In2Al3As4Sb (space group R3m, #160), (11-20) surface plane, thickness t = 6.4 Å
functional: DFT-PBE
ionization potential: 5.10 eV

BiSbSe2Te, isolated sheet
functional: HSE06@PBE
ionization potential: 5.81 eV

As2SeS2, sheet
functional: DFT-r2SCAN
ionization potential: 5.96 eV

CdI2-type tin diselenide, isolated sheet, thickness of 4 layers
functional: PBE+D3(BJ)
ionization potential: 5.86 eV

3R-MoSSe, isolated sheet, thickness of 2 layers
functional: r2SCAN+rVV10
remark: doubtful
ionization potential: 4.70 eV

BiSb (space group P2/c), (001) surface, 6.4 Å film
functional: DFT-PBE
ionization potential: 3.69 eV

3R-WS2 (space group R3m), sheet, 5 layers
functional: DFT-HSE06
remark: doubtful
ionization potential: 5.18 eV
experimental value: WS2 (R3m): ionisation energy = 5.74 eV (film, 1 layer)

sodium tetrathiostannate (space group P-421c, #114), (001) surface plane, thickness t = 3.5 Å
functional: HSE06@PBE
ionization potential: 6.39 eV

silver bifluoride (space group R-3m, #166), (10-10) surface plane, thickness t = 7.8 Å
functional: PBE+D4
ionization potential: 6.20 eV

chalcopyrite copper aluminum ditelluride, (110) surface plane, thickness t = 6.4 Å
functional: WC
ionization potential: 4.77 eV

SiGe2N4 (space group P21/m, #11), (010) surface plane, thickness t = 7.6 Å
functional: DFT-r2SCAN
ionization potential: 6.12 eV

Pb5Se4Te (space group C2/m), (100) surface, 12.6 Å film
functional: DFT-r2SCAN
ionization potential: 4.70 eV